First-principles data

Se (Cc) | DFT-HSE06 | computed minimum direct energy gap 1.37 eV | computed band gap including spin-orbit coupling 1.26 eV [lab value: Se (P3121): band gap 1.8 eV (0 K); Se (P3221): smallest direct gap 1.95 eV (at an unstated temperature)]
Na3Mn2TaSe6 (C2/m) | DFT-HSE06 | computed minimum direct energy gap 1.15 eV | computed band gap including spin-orbit coupling 1.09 eV